compound; symmetry; system; method; result; measured
Cu3Hf5In3Pt2Sn2; No. 8; neutral vacant Cu site; r²SCAN+rVV10; net moment change per monovacancy (ΔM_vac) 0.00 μ_B; -
AlZn; No. 166; -; DFT (r2SCAN); calculated band gap 0.00 eV; -
Mg4O9V2; No. 165; -; GW (G0W0 from r²SCAN); calculated band gap 3.91 eV; -
PtIn2; Fm-3m; -; DFT (r2SCAN); total magnetic moment per atom 0.00 μ_B/atom; -
K2Li6Te6Th; No. 148; -; r²SCAN+rVV10; bulk elastic modulus 28 GPa; -
Cl2K2ORb2; No. 139; (1 1 0) slab; r²SCAN+rVV10; γ_surf 0.27 J/m²; -
low-pressure magnesium boron nitride; -; -; hybrid DFT (HSE06); V/N 12.4 Å3/atom; volume = 12.46 Å³/atom (diffraction)
Ag20Bi3F32Ru; No. 121; -; DFT (r2SCAN); V/N 14.6 Å3/atom; -
Co12Zn3InN3; Amm2; -; DFT (r2SCAN); "calculated density 8.57 g/cm^3; energy relative to competing phases 62 meV/atom; energy of cohesion 4.08 eV per atom; DOS at EF 0.34 per eV per atom"; -
AsCsNi2O7Si; No. 148; -; hybrid DFT (HSE06); total magnetic moment per atom 0.00 μ_B/atom; -
L10 IrNb; -; (1 1 2) slab; DFT-PBEsol; γ_surf 2.86 J/m²; -
Heusler FeRu2Sn; -; (3 1 1) slab; DFT (r2SCAN); γ_surf 2.35 J/m²; -
Cl6Na3Sc; No. 148; -; r²SCAN+rVV10; formation energy from the elements -2.28 eV per atom; -
AgCl3GaH2Si3; No. 2; -; a search for surface states (r²SCAN); "calculated energy range of the band gap covered by surface states 0.00 eV; calculated in-gap extent of occupied surface states above the bulk VBM 0.00 eV; calculated intrusion of empty surface bands into the bulk gap 0.00 eV"; -
ordered Li2Te0.75S0.25; No. 139; -; DFT (r2SCAN); total magnetic moment per atom 0.00 μ_B/atom; -
CrSi; P4/nmm; -; DFT-PBEsol; total magnetic moment per atom 0.00 μ_B/atom; -
BaZn2As2; P-3m1; -; the study of doping limits (r²SCAN+rVV10, against HSE06's band edges); "E_CBM − E_pin for n-type doping -0.16 eV; p-type doping limit relative to the valence band maximum -0.73 eV"; -
RbSc4Zr3N8; R-3m; -; r²SCAN, for its lowest face; work function Φ 2.29 eV; -
Ge2O9Ru2; No. 8; -; r²SCAN+rVV10; total magnetic moment per atom 0.00 μ_B/atom; -
Ca11O41Sb12; No. 156; -; hybrid DFT (HSE06); V/N 12.9 Å3/atom; -
Te31Zr16; No. 156; -; DFT (r2SCAN); "calculated density 5.73 g/cm^3; energy relative to competing phases 28 meV/atom; energy of cohesion 4.47 eV per atom; DOS at EF 0.40 per eV per atom"; -
Fe3Ga2Mn4; No. 2; (0 1 0) slab; DFT (r2SCAN); γ_surf 1.62 J/m²; -
CoS3Sb; No. 62; -; DFT (r2SCAN); formation energy from the elements -0.37 eV per atom; -
In2P4SiZn; No. 7; -; r²SCAN+rVV10; V/N 21.9 Å3/atom; -